## TiZr2SiO8 [I-4m2]
rigid-ion Morse (force field) results
minimum optical phonon frequency ω_min at the Γ point (imaginary modes negative): 99.76 cm^-1

## Hf2PbSrO6 [P4/nbm]
HSE06@PBE results
theoretical energy band gap: 4.48 eV

## GaSb3SeTe5 [Imm2], -1% uniaxial strain along [010]
PBEsol results
remark: doubtful
electronic DOS in a window of about ±0.2 eV centered on the Fermi energy: 0.467 states/eV per atom

## PtFeSr [Imma], +2.4% uniaxial strain along [100], other dimensions held
PBEsol results
magnetization M: 0.89 μB/atom

## ScBAs2 [Amm2]
r2SCAN results
electronic DOS in a window of about ±0.4 eV centered on the Fermi energy: 0.211 states/eV per atom

## WTiB3 [Cmcm]
SevenNet-0 (machine-learned potential) results
VRH shear modulus G: 76.18 GPa
modulus of elasticity (Hill average): 210.2 GPa

## GeSi5 [Imm2], +1.2% shear strain between [100] and [001]
Tersoff (force field) results
strain energy per atom: 0.636 meV atom⁻¹
shear stress: 0.821 GPa

## bismuth vanadium tetraoxide (BiVO4) [P-4m2]
PBE results
cell volume per atom: 12.4 A^3/atom
experimental value: BiVO4 (Pbcn): volume 13.51 Å³/atom (diffraction)

## L10 iron palladium
LAK results
magnetization M: 1.71 μB/atom
experimental value: FePd (disordered fcc, Fm-3m): saturation moment per atom 1.5 μB (298 K, atomically disordered)

## ZnCa2Ge3H2 [Pm], +1.6% biaxial strain in the (100) plane, other dimensions held
PBE results
mean distance to the closest neighbouring atom: 2.091 angstrom
minimum first-shell distance around Zn: 1.754 angstrom
d_max from Zn to its first coordination shell: 1.754 angstrom

## Ta5HfC6 [C2/m], +0.75% shear strain between [010] and [001]
rev-vdW-DF2 results
electronic DOS in a window of about ±0.4 eV centered on the Fermi energy: 0.298 states/eV per atom

## Zn3Cd2Se2Te3 [Cm]
Stillinger-Weber (force field) results
bulk modulus: 57 GPa

## SrSc2TiO6 [R3]
rigid-ion Morse (force field) results
bulk modulus: 158 GPa

## ordered Zr0.25Ti0.75S2 [C222]
SCAN results
electronic DOS in a window of about ±0.4 eV centered on the Fermi energy: 0.131 states/eV per atom

## Ga6SbAs5 [P3m1]
MACE-MPA-0+D3(BJ) (machine-learned potential) results
ΔHf: -0.26 eV atom⁻¹

## tellurium(II) iodide (TeI2) [P42/mnm], on the lattice of SeI2
r2SCAN+D3(BJ) results
mh* (harmonic average over directions): 0.366 m_0

## chromic bromide (CrBr3), atomically thin sheet, +1% biaxial strain in its plane
r2SCAN+rVV10 results
IP: 7.06 eV

## Ta3Cr2HfN6 [Pmm2]
r2SCAN results
magnetization M: 0.48 μB/atom

## TaK2PO6 [Fm-3m]
PET-OMAD-S (machine-learned potential) results
remark: without LO-TO splitting
top zone-centre optical mode: 873 cm^-1

## NaH [Fm-3m], +2.4% uniaxial strain along [001], other dimensions held
PBEsol results
minimum optical phonon frequency ω_min at the Γ point (imaginary modes negative): 447.2 cm^-1
average electronic part of the relative permittivity: 3.241
long-wavelength refractive index n∞ averaged over polarisation directions: 1.800
linear birefringence (e-ray index minus o-ray index): 0.014
experimental value: unstrained NaH (B1, Fm-3m): refractive index 1.47 (at 589 nm)

## InB2N3 [Cmc21], +1.5% biaxial strain in the (100) plane
PBE+D4 results
theoretical energy band gap: 0.49 eV

## LaAg3 [R-3m], at 12 GPa
SevenNet-0 (machine-learned potential) results
cell volume per atom: 20.0 A^3/atom

## rock-salt silver monochloride, +3% biaxial strain in the (110) plane
PBE results
total (electronic + ionic) dielectric constant: 20.9
experimental value: unstrained AgCl (Fm-3m): static permittivity 11.2 (293 K, at 10 kHz)

## ordered Sn0.5Ge0.5 [P63mc]
LAK results
remark: doubtful: it includes the strain energy of another functional's geometry
relative energy E_rel (reference: F222 structure): -389.5 meV atom⁻¹